First-principles data

- Ca2ScTaO6 (P4/mmm): r²SCAN+D3(BJ) lowest zone-centre optic mode frequency (negative when imaginary) -131.7 cm-1
- ordered Al0.8Ga0.2P0.8Sb0.2 (Cm), (001) plane strained biaxially by -1.5%: PET-OMAD-S (machine-learned potential) volume 21 Å^3/atom
- bronze-phase titanium dioxide, (001) plane strained biaxially by +0.8%: Buckingham (force field) volume 12 Å^3/atom [experiment: unstrained TiO2 (P42/mnm): volume = 10.38 Å³/atom (diffraction)]
- HfSi4C5 (R3m): DFT (PBEsol) volume 11 Å^3/atom
- K4ZnSb2 (C222_1): DFT (PBE) (remark: doubtful: it includes the strain energy of another functional's geometry) E_form -0.4 eV/atom
- HfSnSe4, sheet, -1% biaxial strain in its plane: HSEsol (remark: doubtful: the step to a band edge, which was taken from another method's bands, may not hold here) theoretical band-gap energy 0.0 eV
- rutile magnesium fluoride (P4_2/mnm), (001) biaxial strain, ε_∥ = -3.6%, ε_⊥ = 0: DFT (PBEsol) average nearest-neighbor distance 1.919 Å, smallest first-neighbour distance of magnesium 1.919 Å, longest Mg–X distance (X = first-shell neighbor) 1.972 Å
- HfWN2 (P-3m1): PET-OMAD-S (machine-learned potential) configurational energy (C2/m ordering taken as zero) 54.82 meV per atom